compound; symmetry; functional; result; measured
NaY2InS4; P2/m; HSEsol; "calculated E_g^dir 1.52 eV; density 3.86 g/cm3; decomposition energy ΔE_d (compound minus competing phases) 62 meV per atom"; -
LaCoO3; Pnma; HSE06; calculated E_g^dir 2.66 eV; LaCoO3 (R-3c): band gap 0.3 eV (at an unstated temperature, by optical conductivity)
monoclinic Be3Cl5H; #9; HSE06; calculated E_g^dir 7.67 eV; -
rhombohedral Rb4Sb2Zn; #166; PBE; calculated E_g^dir 0.84 eV; -